| Formula | Symmetry | Case | measured | Functional | Remark | Atomic volume [A^3/atom] |
|---|---|---|---|---|---|---|
| trigonal SnMgSeTe | P3m1 | - | - | r2SCAN+rVV10 | - | 32 |
| delafossite ScAgO<sub>2</sub> | - | - | - | r2SCAN | - | 14 |
| Mg2Cd3ZnSe6 | P2/m | - | - | SevenNet-0 (machine-learned potential) | - | 23 |
| Ti4Co2AgIn4 | P2/m | -2.4% biaxial strain in the (001) plane | - | PBEsol | - | 17 |
| double perovskite AuAgCs<sub>2</sub>Cl<sub>6</sub> | I4/mmm | +1.6% uniaxial strain along [001] | unstrained AuAgCs2Cl6 (I4/mmm): volume = 29.98 Å³/atom (diffraction) | PET-OMat-S (machine-learned potential) | - | 33 |
| orthorhombic HgBeGe<sub>2</sub>P<sub>4</sub> | Fmm2 | - | - | HSE06 | - | 20 |
| L12 Pd3Sn | Pm-3m | -3% biaxial strain in the (111) plane | unstrained Pd3Sn (Pm-3m): volume = 15.61 Å³/atom (diffraction) | PET-OMAD-S (machine-learned potential) | - | 15 |
| ilmenite-type silver antimonate | - | - | AgSbO3 (Fd-3m): volume = 13.44 Å³/atom (298 K, diffraction) | LDA | doubtful: it relaxed to a cell whose proportions differ from the given one's by over 8% | 13 |
| cubic tungsten carbide | P2<sub>1</sub>3 | - | WC (P-6m2): volume = 10.32 Å³/atom (diffraction) | BEEF-vdW | - | 11 |
| orthorhombic HgCdSeTe | Pmm2 | - | - | LAK | - | 34 |
| tetragonal calcium tungstate | I4<sub>1</sub>/a | +2% biaxial strain in the (100) plane | unstrained CaWO4 (I41/a): volume = 13.03 Å³/atom (diffraction) | PET-OMat-S (machine-learned potential) | doubtful: this method may have relaxed the cell to another structure than the given one | 13 |
| tetragonal GaPbFe<sub>2</sub>Mn<sub>4</sub> | P-4m2 | - | - | SevenNet-l3i5 (machine-learned potential) | not the ground state; doubtful: it relaxed to a cell whose proportions differ from the given one's by over 8% | 14 |